HfGeTa2O8 (space group Pmm2) by r2SCAN+rVV10 => D_calc 8.955 g/cc, avg. NN distance r_NN 2.008 angstrom, a 3.382 angstrom, b lattice parameter 3.644 angstrom, unit-cell parameter c 11.15 angstrom, mean distance d_avg of the 4 nearest atoms from the Ta site 1.963 angstrom
ordered Ge0.125Si0.875 (space group Pm), ε_[001] = +2.4%, uniaxial by Tersoff (force field) => volume per atom 20.6 Å³ per atom
Na3N (space group P63/mmc) by PET-OMAD-S (machine-learned potential) => volume per atom 16.1 Å³ per atom; vs measured: Na3N (Pm-3m): volume = 26.37 Å³/atom (293 K, diffraction)
Sr2HfSnO6 (space group C2/m), 4 GPa by HSE06@PBE => calculated E_gap 6.21 eV
Ca3ZnF8 (space group Cmmm) by PBE (remark: doubtful) => hole effective mass m_h* harmonically averaged over directions 5.140 m₀
ordered In1.5Al0.5O3 (space group R-3), ordered R3 structure with 12% unlike-atom pairs by SevenNet-0 (machine-learned potential) => volume per atom 12.1 Å³ per atom
alpha-MgSO4, ε_[010] = -1.5%, uniaxial by r2SCAN => hole effective mass m_h* harmonically averaged over directions 2.074 m₀, energy difference ΔE with respect to the unstrained lattice 1.232 meV atom⁻¹, uniaxial stress (tension positive) -1.964 GPa
Sc3GaSi (space group Pm-3m) by PBEsol (remark: doubtful) => electronic density of states near the Fermi level (within about 0.2 eV) 0.665 states/eV per atom
Ta2O5 (space group Cmmm), 5 GPa by PBEsol => direction-averaged optical dielectric constant 5.450, lowest optical-branch frequency at the BZ center (negative for an imaginary mode) -26.81 cm⁻¹; vs measured: Ta2O5 (phase not stated) at ambient pressure: electronic permittivity = 4.84 (refractive index squared)
Ni2Al (space group P-3m1), +2% (11-20) biaxial strain, out-of-plane dimension fixed by MEAM (force field) (remark: doubtful: this method may have relaxed the cell to another structure than the given one) => energy difference ΔE with respect to the unstrained lattice 10.60 meV atom⁻¹, avg. in-plane stress (+ = tension) 6.909 GPa
thortveitite-type Cd2As2O7, (001) plane strained biaxially by +0.75% by SCAN => calculated E_gap 1.95 eV
ZnSiO3 (space group C2/m), +3% uniaxial strain along [010] by PBE => lowest optical-branch frequency at the BZ center (negative for an imaginary mode) 68.01 cm⁻¹